{"compound": "Zr₂CuAs₂", "space_group": "P6₃/mmc", "method": "DFT (PBEsol)", "bulk modulus [GPa]": 137}
{"compound": "GaBN₂", "space_group": "Aem2", "system": "at 1 gigapascals", "method": "r²SCAN+rVV10", "electron effective mass [electron masses]": 0.52}
{"compound": "MgAg₂SnTe₃Se", "space_group": "Cm", "method": "hybrid DFT (HSE06)", "calculated band gap [eV]": 0.8}
{"compound": "Au₂Ag₃", "space_group": "R3̄m", "method": "SevenNet-l3i5 (machine-learned potential)", "shear modulus (Hill average) [GPa]": 19.17, "Young's modulus (Hill average) [GPa]": 54.46, "elastic constant C11 [GPa]": 143.2, "elastic constant C12 [GPa]": 104.3, "elastic constant C13 [GPa]": 94.72, "elastic constant C33 [GPa]": 151.6}
{"compound": "Li₄Co₃IrTe₈", "space_group": "R3̄m", "method": "hybrid DFT (HSE06)", "calculated smallest direct gap [eV]": 0.820}
{"compound": "Li₂HgGeS₂Se₂", "space_group": "Fmm2", "system": "+1% equibiaxial strain in (001)", "method": "SCAN+rVV10", "calculated smallest direct gap [eV]": 1.377}
{"compound": "famatinite Cu₃SbS₄", "space_group": "I4̄2m", "method": "hybrid DFT (HSE06)", "remark": "doubtful", "calculated band gap [eV]": 0.5, "experiment": "band gap 0.74 eV (famatinite, 298 K)"}
{"compound": "Ta₃Os", "space_group": "Pm3̄n", "method": "PET-OMat-S (machine-learned potential)", "longitudinal speed of sound in a polycrystal [km/s]": 4.581, "transverse speed of sound in a polycrystal [km/s]": 2.315, "elastic Debye temperature [K]": 298.7}
{"compound": "Y₃Cu₄Ge₄", "space_group": "Immm", "method": "MS-PBEl", "remark": "doubtful: it includes the strain energy of another functional's geometry", "formation energy [eV per atom]": -0.7}
{"compound": "MnGe₃Te₄", "space_group": "R3̄m", "method": "MACE-MPA-0 (machine-learned potential)", "bulk modulus [GPa]": 49}
{"compound": "C₂₆H₈Br₂F₁₄N₂O₄", "space_group": "P1̄", "system": "at 1 gigapascals", "method": "DFT-LDA", "remark": "doubtful", "hole mass (harmonic mean over directions) [m_e]": 4.739}
{"compound": "Ti₂Cu₃", "space_group": "Cmcm", "system": "under +3% shear between [001] and [100]", "method": "MACE-MPA-0 (machine-learned potential)", "energy relative to the unstrained cell [meV/atom]": 2.373, "shear stress [GPa]": 1.803}
{"compound": "CdRhF₆", "space_group": "R3̄", "method": "DFT (PBEsol)", "formation energy [eV per atom]": -1.7}
{"compound": "Pt₅Sn₂", "space_group": "P4/mmm", "method": "SG4", "volume [Å³ per atom]": 17}
{"compound": "AlSH", "space_group": "P6̄m2", "method": "PET-OMAD-S (machine-learned potential)", "bulk modulus [GPa]": 96}
{"compound": "Li₈Cu", "space_group": "I4/mmm", "method": "DFT (PBEsol)", "reflectance at 589 nm [%]": 90.95, "refractive index at 589 nm": 0.244, "extinction coefficient at 589 nm": 3.037, "refractive index at 193 nm": 0.467, "extinction coefficient at 193 nm": 0.881}
{"compound": "Ba2MnP2O8", "space_group": "C2/m", "system": "-0.8% biaxial strain in the (001) plane", "method": "DFT (r2SCAN)", "remark": "doubtful", "hole mass (harmonic mean over directions) [m_e]": 1.976}
{"compound": "TlFeH6", "space_group": "R-3", "method": "hybrid DFT (HSE06)", "remark": "not the ground state", "magnetic moment [μB per atom]": 0.3}
{"compound": "Sc5Bi4Te", "space_group": "Immm", "method": "DFT (PBEsol)", "volume [Å³ per atom]": 26}
{"compound": "YScGe2O7", "space_group": "C2", "method": "DFT (r2SCAN)", "lattice constant a [Å]": 6.829, "lattice constant b [Å]": 8.845, "lattice constant c [Å]": 4.895, "density [g/cm³]": 4.484, "mean distance to the nearest neighbour [Å]": 1.825, "β of the conventional cell [°]": 101.5}
{"compound": "CoCu₃", "space_group": "I4/mmm", "method": "HISS", "magnetic moment [μB per atom]": 0.5}
{"compound": "hexachlorobenzene (C₆Cl₆)", "method": "rVV10", "volume [Å³ per atom]": 18}
{"compound": "Sn2Si5C", "space_group": "I-4", "system": "+3.6% biaxial strain in the (001) plane, other dimensions held", "method": "vdW-DF-cx", "remark": "doubtful: the gap is so narrow that the bands may be crossed or inverted", "calculated band gap [eV]": 0.1}
{"compound": "D019 Ni₃In", "system": "at 4 gigapascals", "method": "BEEF-vdW", "calculated band gap [eV]": 0.0, "experiment": "Ni3In (P63/mmc) at ambient pressure: band gap 0 eV (a metal, no gap)"}
{"compound": "RuNi₃Cu₄", "space_group": "P4̄m2", "method": "DFT-LDA", "density of states within about 0.2 eV of the Fermi level [states/eV per atom]": 1.245, "largest spin moment on one atom [μB]": 0.000}
{"compound": "C₃₄H₁₆", "space_group": "P2₁/c", "system": "-1.5% equibiaxial strain in (001)", "method": "HSE06+D3", "lattice constant a [Å]": 11.34, "lattice constant b [Å]": 5.096, "lattice constant c [Å]": 15.96, "density [g/cm³]": 1.529, "mean distance to the nearest neighbour [Å]": 1.197, "shortest distance from C to its first shell of neighbours [Å]": 1.080}
{"compound": "vacancy-ordered double perovskite Cs₂PtBr₆", "method": "DFT (r2SCAN)", "volume [Å³ per atom]": 35}
{"compound": "LaSc₃O₆", "space_group": "Imm2", "system": "-0.5% equibiaxial strain in (010)", "method": "AM05", "calculated smallest direct gap [eV]": 3.538}
{"compound": "MnFe2Si", "space_group": "Fm-3m", "system": "-1% biaxial strain in the (001) plane", "method": "DFT (r2SCAN)", "magnetic moment [μB per atom]": 1.6, "experiment": "unstrained MnFe2Si (L2_1, Fm-3m): saturation moment per atom 0.6 μB (5 K, bulk, prepared at 900 C)"}
{"compound": "Pt₂Nb₂MoWS₁₂", "space_group": "C2", "method": "r²SCAN+rVV10", "remark": "doubtful: it includes the strain energy of another functional's geometry", "formation energy [eV per atom]": -0.7}
{"compound": "Bi₅GeS₄", "space_group": "I4/m", "method": "revTPSS", "formation energy [eV per atom]": -0.1}
{"compound": "PbBi₂Te₂Se₂", "space_group": "P2/m", "system": "uniaxial strain ε = -3% along [100]", "method": "revTPSS", "remark": "doubtful: the gap is so narrow that the bands may be inverted", "electron effective mass [electron masses]": 0.26}